| Compound | Symmetry | Case | Method | Result | experimental value |
|---|---|---|---|---|---|
| ZrOSe₂ | P2₁/m, No. 11 | spin-restricted | r2SCAN+rVV10 | mass density 5.39 g/cc; cohesive energy 5.41 eV atom⁻¹ | - |
| intermetallic VPd₆Sn | P4/mmm, No. 123 | - | r²SCAN | shear elastic modulus 70 GPa; E 184 GPa | - |
| lanthanum gallium oxide (LaGa₃O₃) | P-3, No. 147 | - | r²SCAN | magnetic moment 0.0 Bohr magnetons per atom | - |
| Cu2ThO4 | I41/a | - | r²SCAN | heat of formation -2.2 eV atom⁻¹ | - |
| intermetallic V₃Al | Pm-3n, No. 223 | - | r2SCAN+rVV10 | heat of formation -0.2 eV atom⁻¹ | - |
| copper chromium fluoride (Cu₂Cr₃F₂₁) | P-1, No. 2 | - | r2SCAN+U+rVV10 | mass density 3.31 g/cc; energy relative to competing phases 20 meV atom⁻¹ | - |
| barium magnesium oxide (BaMgO₂) | P3₁21, No. 152 | - | r2SCAN+rVV10 | heat of formation -2.9 eV atom⁻¹ | - |
| Ta5B3 | I4/mcm | - | r²SCAN | magnetic moment 0.0 Bohr magnetons per atom | - |
| ClF5 | Cmc21 | - | r²SCAN | heat of formation -0.7 eV atom⁻¹ | - |
| KCrF3 | I4/mcm | - | r2SCAN+U | atomic volume 15 Å^3/atom | volume = 14.69 Å³/atom (diffraction) |
| Nb2OTe2 | P-1 | - | r2SCAN+rVV10 | magnetic moment 0.0 Bohr magnetons per atom | - |
| TiP₃N₆ | P2₁, No. 4 | - | r2SCAN+rVV10 | highest magnetic moment on any atom 0.69 μB; Js 0.00 T; energetic preference for ferromagnetism over the lowest-lying alternative ordering -3 meV per magnetic atom | - |